DFT results

formula  symmetry  expt.  functional  result
KBiSe2  R-3m  -  r2SCAN0  formation energy -0.92 eV per atom
B9 Ba1 Li1 O15  R-3c  a = 10.964, c = 17.033 Å (293 K, diffraction)  SCAN  lattice constant a 11.002 Å; lattice constant c 17.000 Å
Ba2YInTe5  Cmc21  a = 4.514, b = 20.087, c = 14.093 Å (153 K, diffraction, on the paper's own axes)  BEEF-vdW  lattice constant a 4.606 Å; lattice constant b 20.680 Å; lattice constant c 14.449 Å
YB4  P4/mbm  a = 7.11, c = 4.02 Å (diffraction)  MS2  lattice constant a 7.070 Å; lattice constant c 4.012 Å